Simulation summary

crystal & space group & case & functional & remark & result & measured \\
\hline
orthorhombic In$_4$PAsSb$_2$ & Pmm2, no. 25 & at a pressure of 1.5 GPa & r2SCAN+D3(BJ) & - & theoretical band-gap energy 0.26 eV & - \\
hexagonal Co$_3$N & P-6m2, no. 187 & - & r2SCAN & without LO-TO splitting & ω$_{max}$(Γ) 555 cm-1 & - \\
rhombohedral Na$_2$GeTeO$_6$ & R-3, no. 148 & - & PBEsol & doubtful & mean electronic dielectric constant ε$_∞$ 4.828; directionally averaged long-wavelength refractive index 2.197 & - \\
Sc6Co3RuNi2 & I4mm & - & SevenNet-l3i5 (machine-learned potential) & - & v$_t$ (polycrystal) 2.430 km/s; elastic Debye temperature θ$_D$ 325.5 K & - \\
Mo2Co & I4/mcm & - & PET-OMat-S (machine-learned potential) & - & stiffness matrix element C44 106.3 GPa; Poisson's ratio ν$_H$ in the Hill approximation 0.331; longitudinal sound speed in the polycrystalline material 6.074 km/s; v$_t$ (polycrystal) 3.054 km/s; elastic Debye temperature θ$_D$ 423.2 K & - \\
orthorhombic ZrKF$_5$ & Immm, no. 71 & (001)-plane biaxial strain: -1% & PBEsol & without LO-TO splitting & ω$_{max}$(Γ) 592 cm-1 & - \\
cubic SnAg$_2$Ca & Fm-3m, no. 225 & - & LDA & - & D(E) averaged from about 0.2 eV below to about 0.2 eV above E$_F$ 0.247 states/eV per atom & - \\
8H-ZnS & - & (10-10)-plane biaxial strain: -3.6% & PBEsol & - & volume 18.4 Å^3/atom & unstrained ZnS (8-layer polytype, P63mc): volume 19.71 Å³/atom (diffraction) \\